Simulation summary

- face-centered cubic Co, under uniaxial strain of +0.5% in the [111] direction: WC volume 10.5 Å³ per atom; vs experimental value: unstrained Co (Fm-3m): volume 11.13 Å³/atom (diffraction)
- wurtzite AlAs [P63mc]: DFT-PBEsol volume 22.9 Å³ per atom; vs experimental value: AlAs (F-43m): volume 22.67 Å³/atom (diffraction)
- TaMo7 [C2/m], at 16 GPa: DFT-PBE volume 15.3 Å³ per atom
- cubic GeTe [Fm-3m]: WC volume 25.7 Å³ per atom; vs experimental value: volume 27.16 Å³/atom (diffraction)